{"compound": "CoCu3", "space_group": "P4/mmm", "method": "DFT (r2SCAN)", "calculated band gap [eV]": 0.00}
{"compound": "orthorhombic LaCo5", "space_group": "Cccm, orthorhombic", "system": "under uniaxial strain of -2.4% in the [010] direction", "method": "DFT-LDA", "remark": "doubtful", "net moment [μB per atom]": 0.94, "lab value": "unstrained LaCo5 (P6/mmm): saturation moment per atom 1.22 μB"}
{"compound": "monoclinic ScAlO3", "space_group": "C2/c, monoclinic", "system": "pressure: 12 GPa", "method": "DFT (PBE)", "volume [Å³ per atom]": 9.2, "lab value": "ScAlO3 (Pnma) at ambient pressure: volume 9.30 Å³/atom (283 K, diffraction)"}
{"compound": "CrGaBr6", "system": "sheet", "method": "DFT (PBE)", "largest spin moment on one atom [μB]": 2.932}
{"compound": "rhombohedral YInN2", "space_group": "R-3m, rhombohedral", "method": "SevenNet-l3i5 (machine-learned potential)", "lowest optical phonon at the zone centre (negative if imaginary) [cm⁻¹]": 114.0}
{"compound": "Sn4AsF4Cl", "space_group": "Cm", "system": "+3% biaxial strain in the (010) plane", "method": "rev-vdW-DF2", "longest distance from Sn to its first shell of neighbours [Å]": 2.961, "strain normal to the (010) plane [%]": -1.480}
{"compound": "rutile TiO2", "space_group": "P4_2/mnm, tetragonal", "method": "DFT (PBEsol)", "shear modulus (Hill average) [GPa]": 110.5, "Young's modulus (Hill average) [GPa]": 285.6, "elastic constant C11 [GPa]": 278.0, "elastic constant C12 [GPa]": 199.2, "elastic constant C13 [GPa]": 163.3, "lab value": "shear modulus 111 GPa (rutile), Young's modulus 277 GPa (rutile), C11 269 GPa, C12 176 GPa (rutile, single crystal, 293 K), C13 146 GPa"}
{"compound": "SnGeS4", "space_group": "I-4", "system": "+0.8% uniaxial strain along [100]", "method": "MACE-MPA-0 (machine-learned potential)", "energy relative to the unstrained cell [meV/atom]": 0.103, "uniaxial stress, positive in tension [GPa]": 0.150}
{"compound": "Ga2AlN3", "space_group": "P-3m1", "system": "on the lattice of Sc2AlN3", "method": "DFT (PBE)", "calculated band gap [eV]": 0.61, "lab value": "Ga2AlN3 (alloy, P63mc): band gap 4.09 eV (film, photoluminescence peak)"}
{"compound": "PbSi4Ge5", "space_group": "Cm", "method": "DFT (PBE)", "energy of formation [eV per atom]": 0.11}
{"compound": "defect stannite ZnIn2Se4", "method": "HSE06@PBE", "calculated smallest direct gap [eV]": 1.563, "lab value": "ZnIn2Se4 (I-42m): band gap 2.0 eV (film, 295 K, optical absorption)"}
{"compound": "Sr2MnCoO6", "space_group": "Fm-3m", "system": "-1.6% uniaxial strain along [110]", "method": "DFT (PBE)", "net moment [μB per atom]": 0.57}
{"compound": "γ-HMnO2", "space_group": "P2_1/c, monoclinic", "system": "pressure: 8 GPa", "method": "DFT (PBEsol)", "volume [Å³ per atom]": 7.6, "lab value": "HMnO2 (P21/c) at ambient pressure: volume 8.45 Å³/atom (diffraction)"}
{"compound": "rhombohedral Hf2Ti2CrC5", "space_group": "R-3m, rhombohedral", "method": "PET-OMat-S (machine-learned potential)", "lowest optical phonon at the zone centre (negative if imaginary) [cm⁻¹]": 79.36}
{"compound": "HfSnS2Se2", "system": "nanosheet, uniaxial strain of -1% in the sheet plane, transverse to the shortest primitive vector", "method": "hybrid DFT (HSE06)", "remark": "doubtful", "electron affinity [eV]": 6.06}
{"compound": "Ba3In2O6", "space_group": "I4/mmm", "system": "-1.2% uniaxial strain along [001]", "method": "DFT (PBE)", "calculated band gap [eV]": 0.87, "lab value": "unstrained Ba3In2O6 (tetragonal, I4/mmm): band gap 2.8 eV (powder)"}
{"compound": "Ag3Al5", "space_group": "P4/mmm", "method": "r²SCAN+D3(BJ)", "density of states within about 0.2 eV of the Fermi level [states/eV per atom]": 0.326}
{"compound": "trigonal MoReS2Se2", "space_group": "P3m1, trigonal", "system": "pressure: 3 GPa", "method": "DFT (PBE)", "density of states within about 0.2 eV of the Fermi level [states/eV per atom]": 0.425}
{"compound": "Mo3S4Se2", "system": "nanosheet", "method": "DFT (PBEsol)", "hole mass (harmonic mean over directions) [m_e]": 0.615}
{"compound": "monoclinic NbPtNi2Si4", "space_group": "Pm, monoclinic", "method": "PET-OMat-S (machine-learned potential)", "shear modulus (Hill average) [GPa]": 48.65, "Young's modulus (Hill average) [GPa]": 132.4, "Poisson's ratio (Hill average)": 0.360, "longitudinal speed of sound in a polycrystal [km/s]": 5.466, "transverse speed of sound in a polycrystal [km/s]": 2.553, "elastic Debye temperature [K]": 351.8}
{"compound": "cubic ordered Hf0.5Zr0.5W2", "space_group": "F-43m, cubic", "method": "DFT (PBEsol)", "volume [Å³ per atom]": 18.0}
{"compound": "B2 RuSi", "system": "biaxial ε∥ = -1%, (001) plane", "method": "PET-OMat-S (machine-learned potential)", "lowest optical phonon at the zone centre (negative if imaginary) [cm⁻¹]": 242.3}
{"compound": "monoclinic ordered Ge0.125Si0.875", "space_group": "Pm, monoclinic", "method": "DFT (PBEsol)", "volume [Å³ per atom]": 20.3}
{"compound": "monoclinic Ag3Fe3CrO8", "space_group": "C2/m, monoclinic", "method": "PBE+U", "volume [Å³ per atom]": 13.4}